Calculated properties

## TlGaTe2 [I4/mcm], -3% uniaxial strain along [001]
HSE06@PBE results
theoretical VBM–CBM gap: 0.56 eV
experimental value: unstrained TlGaTe2 (I4/mcm): band gap 0.84 eV (thermal gap from electrical transport)

## CuF [P6_3mc]
AM05 results
remark: without LO-TO splitting
highest-frequency Γ mode without LO–TO splitting: 445 cm⁻¹

## SiGe [Ama2], +4.5% shear strain between [001] and [010]
Tersoff (force field) results
lowest zone-centre optic mode frequency (negative when imaginary): 119.2 cm⁻¹

## ScInAlGaN4 [Imma], +1.6% biaxial strain in the (010) plane
PET-OMat-S (machine-learned potential) results
E(ε) − E(0): 6.924 meV per atom
mean in-plane normal stress in the tension-positive convention: 6.444 GPa

## CdZnSe2 [P3m1], +1% biaxial strain in the (0001) plane, other dimensions held
PET-MAD-S 1.6 (machine-learned potential) results
lowest zone-centre optic mode frequency (negative when imaginary): 45.96 cm⁻¹

## Sn2BiTaO6 [R-3]
vdW-DF-cx results
directionally averaged hole effective mass (harmonic mean): 0.553 m₀

## MgZnSc4O8 [F-43m]
r²SCAN results
directionally averaged hole effective mass (harmonic mean): 1.133 m₀

## layered hexagonal AlN [P6_3/mmc], +2.4% uniaxial strain along [0001], other dimensions held
LDA results
theoretical VBM–CBM gap: 3.03 eV
experimental value: unstrained AlN (phase not stated): band gap 6.2 eV (extrapolated to 0 K, Varshni fit)

## Y3AlN4 [P3m1]
PET-OMAD-S (machine-learned potential) results
average volume per atom: 15.8 A^3/atom

## FePtNi2 [Pmm2]
EAM (force field) results
G_Hill: 53.35 GPa
E_VRH: 145.6 GPa
isotropic Poisson ratio (VRH): 0.364
isotropic aggregate VP: 4.385 km/s
aggregate shear-wave velocity VS: 2.024 km/s
ΘD (elastic): 298.7 K

## SnSi4C5 [R3m], +3.6% biaxial strain in the (11-20) plane, other dimensions held
GFN1-xTB (tight binding) results
remark: doubtful
electron band mass: 0.75 m₀

## AlBiFe2O6 [R3], on the lattice of ScBiFe2O6
GGA-PBEsol results
DOS at the Fermi level: 0.582 states/eV per atom
spin polarization ratio near the Fermi energy: -100 %
largest local spin magnetic moment μ_spin: 3.664 μB

## InGaAl4N6 [P3m1]
PET-OMat-S (machine-learned potential) results
formation energy per atom: -0.99 eV per atom

## Cd5PbTe6 [C2/m]
PET-MAD-S 1.6 (machine-learned potential) results
average volume per atom: 29.2 A^3/atom

## LaMn2Ge2 [I4/mmm], -4.5% biaxial strain in the (001) plane, other dimensions held
GGA-PBEsol results
theoretical VBM–CBM gap: 0.00 eV

## MnFe5Co [Cm]
SevenNet-l3i5 (machine-learned potential) results
lowest zone-centre optic mode frequency (negative when imaginary): 130.8 cm⁻¹

## Sn4SiGe3 [P3m1]
LDA results
formation energy per atom: 0.06 eV per atom

## rutile NiF2 [P42/mnm]
HSEsol results
theoretical VBM–CBM gap: 5.73 eV
experimental value: band gap 9.0 eV

## ZrMoN2 [P3m1]
GGA-PBE results
D(E) averaged from about 0.4 eV below to about 0.4 eV above EF: 0.399 states/eV per atom

## NaI [P6_3/mmc]
LDA results
remark: doubtful: it includes the strain energy of another functional's geometry
energy difference ΔE vs. the rock salt (B1) structure: 68.41 meV per atom

## AlSb [F-43m]
GW (G₀W₀@PBE) results
theoretical lowest direct bandgap: 2.461 eV
experimental value: smallest direct gap 2.3 eV (300 K)

## Sc2O3 [R-3]
MACE-MPA-0 (machine-learned potential) results
structural energy difference relative to the R-3c form: 53.68 meV per atom

## ZnSiO3 [R32]
GGA-PBEsol results
elastic constant C33: 432.1 GPa
elastic constant C44: 86.63 GPa
isotropic Poisson ratio (VRH): 0.332
isotropic aggregate VP: 8.117 km/s
aggregate shear-wave velocity VS: 4.068 km/s
ΘD (elastic): 655.3 K

## Co2NiCu [Imm2], +3.6% shear strain between [100] and [010]
GGA-PBEsol results
magnetic moment per atom: 0.96 μB/atom